Simulation summary

| Compound | Space group | Case | Theory | Volume [Å³ per atom] | expt. |
|---|---|---|---|---|---|
| FeAlSi | Cmcm | no spin | r2SCAN | 12.5 | - |
| Fe4O5 | #63 | - | r2SCAN | 9.8 | volume = 9.94 Å³/atom (diffraction) |
| SrSbSe3 | #19 | - | r2SCAN+rVV10 | 27.5 | - |
| SrCuSb | P63/mmc | - | r2SCAN | 26.1 | - |
| Sr2FeWO6 | P21/c | - | HSE06 | 12.6 | volume = 12.57 Å³/atom (diffraction) |
| (XeF2)(IF5) | I4/m | - | r2SCAN+rVV10 | 16.5 | - |
| Mg3Au2Sn | #164 | - | r2SCAN | 19.2 | - |
| NiZnGa | #131 | - | r2SCAN | 14.7 | - |
| IrTe2 | #12 | - | r2SCAN+rVV10 | 23.9 | IrTe2 (C2): volume = 23.77 Å³/atom (100 K, diffraction) |
| MgCdSi2P4 | I-4 | - | r2SCAN+rVV10 | 20.9 | - |
| Cu8Ti15RuO40 | #1 | - | HSE06 | 10.6 | - |
| KCa(CO3)F | P-6m2 | - | r2SCAN | 14.2 | volume = 14.34 Å³/atom (295 K, diffraction) |
| Sc3ReO | Pm-3m | - | r2SCAN | 16.1 | - |
| CrSnSbO6 | #102 | - | r2SCAN+U | 11.2 | - |
| In5Bi2 | #12 | - | r2SCAN | 29.6 | - |
| InCl3 | P63/mmc | - | r2SCAN+rVV10 | 29.6 | - |